Calculated properties

Within Stillinger-Weber (force field), tetragonal HgCdTe2 (#115) is found to have a C44 of 20.36 GPa, a Poisson's ratio (Hill) of 0.323, a longitudinal sound speed in the polycrystalline material of 3.059 km/s, a transverse elastic wave velocity in the polycrystal of 1.565 km/s and a Debye temperature from elastic wave velocities of 161.3 K.
Within LDA, rhombohedral ScFeCl6 (#146) is found to have a C44 of 8.10 GPa, a largest local spin magnetic moment μ_spin of 3.916 Bohr magnetons and a Poisson's ratio (Hill) of 0.264.
Within PET-OMAD-S+D3(BJ) (machine-learned potential), tetragonal SrCaAsBr (#123) is found to have a C44 of 16.90 GPa, a Poisson's ratio (Hill) of 0.231, a longitudinal sound speed in the polycrystalline material of 4.113 km/s, a transverse elastic wave velocity in the polycrystal of 2.434 km/s and a Debye temperature from elastic wave velocities of 267.4 K.
Within PET-OMAD-S+D3(BJ) (machine-learned potential), rhombohedral GaAl3P2Sb2 (#160) is found to have a C44 of 27.59 GPa.
trigonal Ba3Zn3As2TeO14 (#150) was studied in MACE-MPA-0 (machine-learned potential), where its C44 equals 35.75 GPa, its ω_max(Γ) of the simulation cell equals 795.3 cm^-1, its Poisson's ratio (Hill) equals 0.322, its longitudinal sound speed in the polycrystalline material equals 4.698 km/s, its transverse elastic wave velocity in the polycrystal equals 2.406 km/s and its Debye temperature from elastic wave velocities equals 320.4 K.
InGa3TeSe3 (P3m1) was studied in PET-OMat-S+D3(BJ) (machine-learned potential), where its C44 equals 8.24 GPa and its Poisson's ratio (Hill) equals 0.275.
Within MACE-MPA-0 (machine-learned potential), hexagonal La2AgCuSi2 (#187) is found to have a C44 of 28.28 GPa.
Within SevenNet-0 (machine-learned potential), tetragonal LaMnAs (#129) is found to have a C44 of 14.12 GPa.
rhombohedral Cd5S4Te (#160) was studied in PBEsol, where its C44 equals 13.23 GPa.
Ti3Mo3Co7 (R3m) was studied in MACE-MPA-0 (machine-learned potential), where its C44 equals 53.51 GPa and its Poisson's ratio (Hill) equals 0.345.
Within MACE-MPA-0 (machine-learned potential), rhombohedral CdSnS3 (#148) is found to have a C44 of 7.99 GPa, a Poisson's ratio (Hill) of 0.389, a longitudinal sound speed in the polycrystalline material of 4.141 km/s, a transverse elastic wave velocity in the polycrystal of 1.766 km/s and a Debye temperature from elastic wave velocities of 209.9 K.
hexagonal Y4As2S3 (#187) was studied in PBEsol, where its C44 equals 28.82 GPa, its Poisson's ratio (Hill) equals 0.300, its longitudinal sound speed in the polycrystalline material equals 4.973 km/s, its transverse elastic wave velocity in the polycrystal equals 2.656 km/s and its Debye temperature from elastic wave velocities equals 303.7 K.
Within SevenNet-l3i5 (machine-learned potential), trigonal ScInGa2O6 (#164) is found to have a C44 of 93.05 GPa.
Within EAM (force field), rhombohedral NiCu2Al (#166) is found to have a C44 of 20.33 GPa, a Poisson's ratio (Hill) of 0.344, a longitudinal sound speed in the polycrystalline material of 4.045 km/s, a transverse elastic wave velocity in the polycrystal of 1.974 km/s and a Debye temperature from elastic wave velocities of 282.5 K.
rhombohedral BeSnAs2 (#160) was studied in PBE, where its C44 equals 33.12 GPa, its Poisson's ratio (Hill) equals 0.234, its longitudinal sound speed in the polycrystalline material equals 4.670 km/s, its transverse elastic wave velocity in the polycrystal equals 2.753 km/s and its Debye temperature from elastic wave velocities equals 319.8 K.
Within MEAM (force field), hexagonal CoCu (#194) is found to have a C44 of 57.58 GPa.
Within PET-OMat-S (machine-learned potential), tetragonal SrPdCdGa2 (#129) is found to have a C44 of 23.13 GPa.
trigonal Ni2GaAl2 (#156) was studied in SevenNet-0 (machine-learned potential), where its C44 equals 34.06 GPa.
Within PET-MAD-S 1.6 (machine-learned potential), rhombohedral NbSi3C4 (#160) is found to have a C44 of 87.91 GPa, a Poisson's ratio (Hill) of 0.241, a longitudinal sound speed in the polycrystalline material of 9.483 km/s, a transverse elastic wave velocity in the polycrystal of 5.537 km/s and a Debye temperature from elastic wave velocities of 815.8 K.
tetragonal Al3As2Bi (#119) was studied in PBEsol, where its C44 equals 40.11 GPa.
Within MACE-MPA-0 (machine-learned potential), wurtzite gallium nitride (#186) is found to have a C44 of 83.62 GPa, a Poisson's ratio (Hill) of 0.230, a longitudinal sound speed in the polycrystalline material of 6.994 km/s, a transverse elastic wave velocity in the polycrystal of 4.139 km/s and a Debye temperature from elastic wave velocities of 601.8 K. Measurements on GaN (P63mc) find a C44 of 105 GPa (wurtzite), a Poisson's ratio of 0.255 (isotropic average of measured elastic constants), a longitudinal speed of sound of 8 km/s (wurtzite), a transverse speed of sound of 4.44 km/s (from the single-crystal elastic constants) and a Debye temperature of 600 K (wurtzite).
Within PET-OMat-S (machine-learned potential), trigonal MgCdZn2S4 (#156) is found to have a C44 of 18.94 GPa, a Poisson's ratio (Hill) of 0.330, a longitudinal sound speed in the polycrystalline material of 4.953 km/s, a transverse elastic wave velocity in the polycrystal of 2.493 km/s and a Debye temperature from elastic wave velocities of 295.4 K.
Within PET-OMat-S (machine-learned potential), tetragonal Al5P2As3 (#119) is found to have a C44 of 53.80 GPa, a Poisson's ratio (Hill) of 0.258, a theoretical Vickers hardness (Hv, empirical model) of 6.333 GPa, a longitudinal sound speed in the polycrystalline material of 6.418 km/s, a transverse elastic wave velocity in the polycrystal of 3.665 km/s and a Debye temperature from elastic wave velocities of 430.0 K.
trigonal TiCr3Fe4S8 (#164) was studied in SevenNet-l3i5 (machine-learned potential) (remark: not the ground state; doubtful: it relaxed to a cell whose proportions differ from the given one's by over 8%), where its C44 equals 101.1 GPa, its ω_max(Γ) of the simulation cell equals 419.5 cm^-1 and its energy of mixing ΔE_mix (reference states: TiFeS2 and CrFeS2, both in space group P-3m1) equals 5.369 meV atom⁻¹.
hexagonal TiMo3N4 (#194) was studied in MACE-MPA-0 (machine-learned potential), where its C44 equals 159.4 GPa.
Within PET-OMat-S (machine-learned potential), trigonal In3TeSeS (#156) is found to have a C44 of 17.34 GPa.
Within PET-OMat-S (machine-learned potential), Hf2Ti2C3N (R-3m) is found to have a C44 of 170.7 GPa and a Poisson's ratio (Hill) of 0.215.
trigonal Cd8Se3STe4 (#156) was studied in Stillinger-Weber (force field), where its C44 equals 23.24 GPa, its ω_max(Γ) of the simulation cell equals 331.7 cm^-1, its energy of mixing ΔE_mix (reference states: Cd2SeTe and Cd2STe, both in space group P3m1) equals 0.094 meV atom⁻¹, its Poisson's ratio (Hill) equals 0.279, its longitudinal sound speed in the polycrystalline material equals 3.753 km/s and its transverse elastic wave velocity in the polycrystal equals 2.078 km/s.
Within MACE-MPA-0 (machine-learned potential), trigonal SnGe2SeTe2 (#156) is found to have a C44 of 14.34 GPa, a Poisson's ratio (Hill) of 0.304, a longitudinal sound speed in the polycrystalline material of 2.892 km/s, a transverse elastic wave velocity in the polycrystal of 1.534 km/s and a Debye temperature from elastic wave velocities of 166.8 K.
Within PBEsol, trigonal HgZnSeTe (#156) is found to have a C44 of 15.19 GPa, a Poisson's ratio (Hill) of 0.341, a longitudinal sound speed in the polycrystalline material of 3.292 km/s, a transverse elastic wave velocity in the polycrystal of 1.618 km/s and a Debye temperature from elastic wave velocities of 177.6 K.
HfSn3Se8 (P-3m1) was studied in PBE+D3(BJ), where its C44 equals 10.75 GPa and its energy of mixing ΔE_mix (reference states: SnSe2 and HfSe2, both in space group P-3m1) equals 45.49 meV atom⁻¹.
rhombohedral CdZn4S3Te2 (#160) was studied in PET-MAD-S 1.6 (machine-learned potential), where its C44 equals 21.49 GPa, its Poisson's ratio (Hill) equals 0.309, its longitudinal sound speed in the polycrystalline material equals 4.306 km/s, its transverse elastic wave velocity in the polycrystal equals 2.266 km/s and its Debye temperature from elastic wave velocities equals 260.8 K.